* InAlO3 [R3m], -0.8% uniaxial strain along [0001]: HSE06@PBE theoretical bandgap energy 3.63 eV
* ScIn3O6 [Cm]: PBEsol atomic volume 12.9 Å^3/atom
* Au2Cu2In3Sn [Pmm2], -2% biaxial strain in the (010) plane: PET-OMat-S (machine-learned potential) atomic volume 20.1 Å^3/atom
* Sn3PbO4, sheet: rSCAN (remark: doubtful) conduction band minimum below the vacuum level 2.74 eV
* tetragonal CaBaSn2O6 [P4/mmm]: PBE (remark: doubtful) hole conductivity effective mass (directional harmonic mean) 1.803 m0
* tetragonal Sr2TiRuO6 [I4/m]: PBE (remark: doubtful: it includes the strain energy of another functional's geometry) enthalpy of formation -2.69 eV atom⁻¹
* rutile tin(IV) oxide [P42/mnm]: LAK enthalpy of formation -2.04 eV atom⁻¹ [experiment: formation enthalpy = -577.6 kJ/mol, or -1.995 eV/atom (tetragonal, 298.15 K)]
* rhombohedral Sc3Al2N5 [R-3m]: PET-OMat-S (machine-learned potential) atomic volume 10.3 Å^3/atom
* tetragonal LiScZn2O4 [P4/mmm]: PBE ρ 4.555 g/cm^3, average nearest-neighbour interatomic distance 2.083 Å, lattice parameter along the a axis 3.873 Å, lattice parameter c 5.993 Å, mean distance d_avg of the 4 nearest atoms from the Zn site 1.960 Å
* α-quartz germanium(IV) oxide: LDA compression modulus 47 GPa [experiment: bulk modulus = 42 GPa (single crystal, from measured single-crystal elastic constants)]
* tetragonal CsLiAu2Cl6 [I-4m2], at p = 3 GPa: PBEsol+D3(BJ) atomic volume 24.2 Å^3/atom
* SnGe3O8 [Cmmm], -2.4% uniaxial strain along [010]: PET-OMat-S (machine-learned potential) atomic volume 10.3 Å^3/atom
* wurtzite aluminium nitride, at p = 3 GPa: vdW-DF-C09 atomic volume 10.4 Å^3/atom [experiment: AlN (P63mc) at ambient pressure: volume = 10.43 Å³/atom (diffraction)]
* trigonal magnesium germanium nitride [P3m1], at p = 2 GPa: PBE theoretical lowest direct band-gap energy E_dir 0.338 eV [experiment: MgGeN2 (Pna21): band gap = 4.28 eV (film, optical transmittance)]
* GaBAs2 [R3m], +1% biaxial strain in the (10-10) plane: PBEsol E(ε) − E(0) 2.274 meV/atom, avg. in-plane stress (+ = tension) 2.088 GPa
* Mg3Na2P2S [P4/mmm]: AM05 average DOS within approximately ±0.2 eV of the Fermi level 0.195 states/eV per atom